First-principles data

crystal; symmetry; case; theory; result; observed
I4K2Te; No. 139; Se-on-I substitution, 1-in-16 replacement; HSE06 hybrid DFT; "calculated maximum gap around the Fermi energy 1.158 eV; calculated E_gap (HOMO-LUMO) 1.079 eV; M_tot per cell 1 μ_B; maximum local spin moment 0.355 μ_B"; -
alpha-PbO2-type O2Sn; No. 60; As-on-O substitution, 1-in-16 replacement; HSE06 hybrid DFT; "calculated maximum gap around the Fermi energy 1.054 eV; calculated E_gap (HOMO-LUMO) 0.000 eV"; O2Sn (Pbcn): band gap 3.74 eV (film, optical transmission)